First-principles data

1. Ti2ZnCdMg4 (space group P4/mmm), 1 + 1 superlattice: r2SCAN+SOC (remark: not the ground state; doubtful: the cells may be in different spin or electronic states, so their differences needn't come from the stated change) density of electronic states g(E) within roughly 0.4 eV on either side of the Fermi level 0.590 states/eV per atom
2. CsRb3Pt2Bi2Sb2 (space group Amm2), 1 + 1 superlattice: hybrid DFT (HSE06) formation energy -0.52 eV per atom
3. hexagonal SrPdAu4 (space group P-6m2): DFT (PBEsol) cell volume per atom 20.1 Å3/atom
4. trigonal Ni2TeSe6 (space group P-31m): hybrid DFT (HSE06) density of electronic states g(E) within roughly 0.4 eV on either side of the Fermi level 0.419 states/eV per atom
5. trigonal YLuAg2Te4 (space group P-3m1), 2 + 2 superlattice: SCAN calculated energy gap 0.80 eV
6. monoclinic ordered ZnIn0.5Ga0.5PO (space group Pm), 2 + 2 superlattice: DFT (r2SCAN) ρ 5.077 g/cm³, mean nearest-neighbor separation 2.135 Å, unit-cell parameter a 6.052 Å, unit cell dimension b 3.758 Å, cell parameter along the c axis 11.77 Å, conventional unit cell angle β 90.03 °
7. tetragonal Rb2CuAuC4 (space group P4/mmm), 1 + 1 superlattice: HSE06+BSE (remark: doubtful: differences from other cells or methods may come from unequal k-meshes, smearings or other settings) optical transition energy (median) 3.745 eV
8. monoclinic MgMnMo2O8 (space group P2), 1 + 1 superlattice: DFT (r2SCAN) magnetic moment 0.42 μ_B/atom
9. trigonal MnS2 (space group P-3m1): rev-vdW-DF2 density of electronic states g(E) within roughly 0.4 eV on either side of the Fermi level 0.500 states/eV per atom, spin polarisation in the vicinity of the Fermi level -29.05 %, maximum spin magnetic moment on a single atom 2.734 Bohr magnetons; vs experiment: MnS2 (Pa-3): ordered moment 5 μB (for Mn, 4.2 K)
10. orthorhombic OsN2 (space group Pnnm): PET-OMat-S (machine-learned potential) formation energy 0.46 eV per atom
11. trigonal HfTiNi3CuGa2 (space group P3m1), 1 + 1 superlattice: r2SCAN-L (remark: doubtful: it includes the strain energy of another functional's geometry) formation energy -0.48 eV per atom
12. monoclinic Fe3Co3Ni2 (space group P2/m), 1 + 1 superlattice: EAM (force field) cell volume per atom 11.3 Å3/atom
13. CsCl-type IrAl: hybrid DFT (HSE06) formation energy -1.18 eV per atom; vs experiment: formation enthalpy -185 kJ/mol (give or take 0.018, by direct synthesis calorimetry)
14. cubic BaBiN3 (space group Pm-3m): HISS density of electronic states g(E) within roughly 0.4 eV on either side of the Fermi level 0.772 states/eV per atom
15. tetragonal TiWMn (space group I4mm): hybrid DFT (HSE06) calculated energy gap 0.00 eV
16. monoclinic ordered YSi1.5Ge1.5 (space group C2/m), 2 + 2 superlattice: HISS cell volume per atom 19.5 Å3/atom
17. tetragonal VZnAl2 (space group I-4m2): PET-OMAD-S (machine-learned potential) bulk modulus K 123 GPa
18. tetragonal WMoRuRh (space group P4mm), 3 + 3 superlattice: TM (remark: doubtful: it includes the strain energy of another functional's geometry) formation energy -0.05 eV per atom
19. monoclinic RbAlAs (space group C2/m): PET-OMat-S+D3(BJ) (machine-learned potential) modulus of rigidity (Hill average) 19.23 GPa, Young's modulus (Voigt–Reuss–Hill average) 47.80 GPa, highest zone-center phonon frequency of the computed cell 321.1 cm^-1, ν_H 0.243, longitudinal sound velocity v_l (polycrystalline) 3.843 km s⁻¹, shear sound speed (polycrystalline) 2.239 km s⁻¹
20. orthorhombic VZnAlGa (space group Pmm2), 2 + 2 superlattice: vdW-DF (remark: doubtful: it includes the strain energy of another functional's geometry) formation energy -0.06 eV per atom
21. orthorhombic Rb2Pt3Se2S2 (space group Fmm2), 1 + 1 superlattice: DFT (r2SCAN) cell volume per atom 26.6 Å3/atom
22. Am2O2BrCl (space group P21/m), 2 + 2 superlattice: hybrid DFT (HSE06) maximum spin magnetic moment on a single atom 5.972 Bohr magnetons
23. orthorhombic CsRbCaMgSb2 (space group Pmm2), 1 + 1 superlattice: DFT (PBEsol) cell volume per atom 37.5 Å3/atom
24. tetragonal Ta2RhAuCo2Cd2 (space group P-4m2), 1 + 1 superlattice: MS-B86bl (remark: doubtful) 589 nm reflectivity 53.43 %, refractive index at a wavelength of 589 nm 3.985, Im(ñ) at 589 nm 3.063, refractive index at a wavelength of 193 nm 1.555, Im(ñ) at 193 nm 2.062